1. La3 Mg2 Sn1 in Cmmm, No. 65: BEEF-vdW mean atomic volume 31.3 A^3/atom
2. Al3 Ga4 P3 Sb4 in R3m, No. 160, (0001) plane strained biaxially by +1.6%: SevenNet-0 (machine-learned potential) mean atomic volume 26.3 A^3/atom
3. Co1 Pd1 Ti2 in P4/mmm, No. 123: PBEsol mean atomic volume 13.8 A^3/atom
4. Hf3 Rh1 Sb2 Zr3 in P$\bar{6}$2m, No. 189: r2SCAN mean atomic volume 21.4 A^3/atom
5. Hg2 S1 Te4 Zn3 in R3m, No. 160: vdW-DF3-opt2 mean atomic volume 29.5 A^3/atom
6. SrLi2Y3S6 in C2/m: PET-OMat-S (machine-learned potential) mean atomic volume 22.0 A^3/atom
7. silver aluminum telluride in I$\bar{4}$2d, No. 122: PBEsol mean atomic volume 29.8 A^3/atom; vs measured: volume 29.31 Å³/atom (diffraction)
8. yttrium orthoferrite in P4mm, No. 99: PBEsol (remark: not the ground state) mean atomic volume 12.4 A^3/atom; vs measured: YFeO3 (Pnma): volume 11.19 Å³/atom (diffraction)
9. Al7 P6 Sb1 in Cm, No. 8, under an applied pressure of 2 GPa: MS2 mean atomic volume 21.0 A^3/atom
10. As5 Ga3 In2 in Imm2, No. 44, (001) plane strained biaxially by +2%: WC mean atomic volume 25.9 A^3/atom
11. Sr3Nb2O8 in R-3m: r2SCAN mean atomic volume 15.7 A^3/atom
12. Se8 Ti1 Zr3 in Cmmm, No. 65: r2SCAN mean atomic volume 25.8 A^3/atom
13. C$_6$H$_4$F$_8$N$_2$O$_6$ in P$\bar{1}$, No. 2: HSE06+D3(BJ) mean atomic volume 11.4 A^3/atom; vs measured: volume 11.69 Å³/atom (293 K, diffraction)
14. Hf1 N1 V2 in P4/nmm, No. 129: HSE06 mean atomic volume 12.6 A^3/atom
15. C3 Ir1 N1 P2 Sr3 in Pm, No. 6: SevenNet-l3i5 (machine-learned potential) mean atomic volume 22.8 A^3/atom
16. cesium tribromide in R$\bar{3}$m, No. 166: PET-OMat-S (machine-learned potential) mean atomic volume 61.0 A^3/atom
17. As2 Ga1 In4 P3 in Imm2, No. 44: r2SCAN mean atomic volume 25.6 A^3/atom
18. Bi2 Hf1 Sb1 in Cmc2$_1$, No. 36: MACE-MPA-0 (machine-learned potential) mean atomic volume 26.7 A^3/atom
19. MnP-type palladium monosilicide: HISS mean atomic volume 14.5 A^3/atom; vs measured: volume 14.65 Å³/atom (diffraction)
20. C3 Pb5 Si4 in Pm, No. 6, under an applied pressure of 1 GPa: PBEsol mean atomic volume 22.2 A^3/atom
21. YCr2AlO6 in R3, R3 order with 12% unlike pairs: PBEsol (remark: not the ground state) mean atomic volume 10.2 A^3/atom
22. Sc5Sb4S in Immm, -0.8% uniaxial strain along [010]: PET-MAD-S 1.6 (machine-learned potential) mean atomic volume 23.9 A^3/atom
23. CsCl-type VRu, under an applied pressure of 16 GPa: PET-OMat-S (machine-learned potential) mean atomic volume 12.8 A^3/atom; vs measured: VRu (Pm-3m) at ambient pressure: volume 13.37 Å³/atom (diffraction)
24. C3 Y4 in I$\bar{4}$3d, No. 220, under an applied pressure of 1.5 GPa: r2SCAN mean atomic volume 17.2 A^3/atom